Calculated properties

When Ruddlesden-Popper distrontium titanate in I4/mmm is calculated with DD-r2SCANH, the theoretical max. energy gap near EF is 4.309 eV and the theoretical energy of the lowest unoccupied state relative to the highest occupied state is 4.309 eV. In experiments on Sr2TiO4 (I4/mmm), the band gap is 3.52 eV (powder, 295 K, diffuse reflectance).
When vanadium-site hafnium (Hf_V) in VNbO5 in Pnma (1 in 4) is calculated with DD-RSH-CAM (remark: doubtful: a hybrid seldom loses a moment, so this one has probably kept a false state from its start), the theoretical max. energy gap near EF is 2.668 eV, the theoretical energy of the lowest unoccupied state relative to the highest occupied state is 0.000 eV, the M_tot per cell is 0.000 μ_B and the largest on-site spin moment is 0.325 μ_B.
We ran HSE06 hybrid DFT on a neutral fluorine interstitial (F_i) in CrSrLiF6 in P312 (27-atom cell) (remark: doubtful) and found that its theoretical max. energy gap near EF is 2.962 eV.
We ran HSE06 hybrid DFT on Hf substituting for Bi in BiAlF6 in R-3 (1 in 4) and found that its theoretical max. energy gap near EF is 6.214 eV, its theoretical energy of the lowest unoccupied state relative to the highest occupied state is 0.000 eV, its M_tot per cell is 1 μ_B and its largest on-site spin moment is 0.151 μ_B.
We ran HSE06 hybrid DFT on Sn5Ge3O8 in Pmm2 and found that its theoretical max. energy gap near EF is 0.672 eV and its theoretical energy of the lowest unoccupied state relative to the highest occupied state is 0.672 eV.
When oxygen-site arsenic (AsO) (2-fold site) in zinc tungsten oxide in P2/c (1 in 16) is calculated with WC (remark: doubtful), the theoretical max. energy gap near EF is 1.166 eV.
When bismuth-site titanium (TiBi) in GeBi2Se4 in R-3m (1 in 8) is calculated with HSE06 hybrid DFT (remark: doubtful), the theoretical max. energy gap near EF is 0.676 eV.
When Cu2Rb2STe in Amm2 is calculated with r2SCAN meta-GGA, the theoretical max. energy gap near EF is 1.645 eV and the theoretical energy of the lowest unoccupied state relative to the highest occupied state is 1.645 eV.
We ran HSE06 hybrid DFT on beryllium-site magnesium (MgBe) in CdBeSe2 in I-42d (1 in 8) and found that its theoretical max. energy gap near EF is 2.716 eV and its theoretical energy of the lowest unoccupied state relative to the highest occupied state is 2.716 eV.
When oxygen-site germanium (GeO) (site 3 of 3) in beta-YDS (14.3% Ge) is calculated with M06-2X, the theoretical max. energy gap near EF is 4.363 eV and the theoretical energy of the lowest unoccupied state relative to the highest occupied state is 4.363 eV.
When silicon-site iron (FeSi) in HgAg2SiS3Se in Cm (1 in 4) is calculated with HSE06 hybrid DFT, the theoretical max. energy gap near EF is 1.064 eV, the theoretical energy of the lowest unoccupied state relative to the highest occupied state is 0.000 eV, the M_tot per cell is 4.004 μ_B and the largest on-site spin moment is 3.750 μ_B.
When oxygen-site hydrogen (HO) in GaCrB2O6 in R-3 (1 in 24) is calculated with DFT (PBEsol), the theoretical max. energy gap near EF is 0.947 eV and the theoretical energy of the lowest unoccupied state relative to the highest occupied state is 0.175 eV.